Tl2Zn5S8 (space group I-4m2) / HSE06 / computed bandgap 1.74 eV
BaMgAl3 (space group I-4m2) / HSE06 / computed bandgap 0.00 eV
strontium diphosphate (Sr2P2O7) (space group C2/m), +3.38% shear strain between [001] and [010] / HSE06 / computed bandgap 6.73 eV
Ga2NP (space group Cm) / HSE06+D3(BJ) / computed bandgap 0.00 eV
Zr2PtNiGe2 (space group P-4m2) / HSE06 / computed bandgap 0.59 eV
zinc blende cobalt mononitride, -4.5% uniaxial strain along [110], other dimensions held / LDA / computed bandgap 0.00 eV
Ga2In4P3As3 (space group P3m1), at 1 GPa / evGW0@r²SCAN / computed bandgap 0.93 eV
CoSn2 (space group I4/mcm), -1.5% uniaxial strain along [110] / PBEsol / computed bandgap 0.00 eV
ZnHgCd2Te3S (space group Pmm2) / DD-r²SCANH / computed bandgap 1.06 eV
Al2SSe2 (space group C2/m) / HSE06+D3(BJ) / computed bandgap 2.83 eV
AgCaSb (space group F-43m) / HSE06 / computed bandgap 0.54 eV
RhKSe2 (space group R3m) / GW (G₀W₀@r²SCAN) / computed bandgap 1.48 eV
CrW3 (space group Pm-3n) / LDA / computed bandgap 0.00 eV
disodium tellurate (Na2TeO4) (space group I-42m) / HSE12s / computed bandgap 5.08 eV
HfNbCAl (space group P63mc) / r²SCAN / computed bandgap 0.00 eV
Zr4PbGe (space group Imma) / HISS / computed bandgap 0.00 eV
AlPtNb6 (space group Pm-3) / HSE06 / computed bandgap 0.00 eV
PbGeO4 (space group Pnc2), on the lattice of SnGeO4 / N12-SX / computed bandgap 2.58 eV
ScTlF6 (space group R-3), at 20 GPa / WC / computed bandgap 4.16 eV
Zn2HgS2Te (space group Imm2) / PBEsol (remark: doubtful: the gap is so narrow that the bands may be crossed or inverted) / computed bandgap 0.02 eV
HfTlS2Cl (space group P21/m) / HSE06 / computed bandgap 2.21 eV
AgPtIn2 (space group P4/mmm) / r²SCAN-L / computed bandgap 0.00 eV
Ga3InSb4 (space group Pm) / HSE06 / computed bandgap 0.33 eV; vs experiment: Ga0.75In0.25Sb (alloy, F-43m): band gap 0.5 eV (polycrystal, 300 K, electrical and optical)
Ti2FeCoAl8 (space group I4/mmm), on the lattice of Mn2FeCoAl8 / HISS / computed bandgap 0.00 eV
Zr4NiRu (space group I422) / HSE06 / computed bandgap 0.00 eV
Al3Pd2Y (space group P6/mmm), +3% biaxial strain in the (10-10) plane, other dimensions held / HISS / computed bandgap 0.00 eV
Be2RbBO3F2 (space group R32) / M06-SX / computed bandgap 8.36 eV; vs experiment: optical gap 8.18 eV (UV absorption edge)
silver gallium diselenide (AgGaSe2) (space group C2) / r²SCAN / computed bandgap 0.35 eV; vs experiment: AgGaSe2 (chalcopyrite, I-42d): band gap 1.85 eV
SnSi3 (space group P3m1) / r²SCAN / computed bandgap 0.15 eV
α-Bi2O3 (space group P21/c) / HSE06 / computed bandgap 3.37 eV; vs experiment: band gap 2.8 eV (α, monoclinic)
Sr3SSe2 (space group Immm) / r²SCAN+D3(BJ)+SOC / computed bandgap 2.57 eV
GaHg2AgSe2S2 (space group Fmm2) / evGW@r²SCAN / computed bandgap 0.64 eV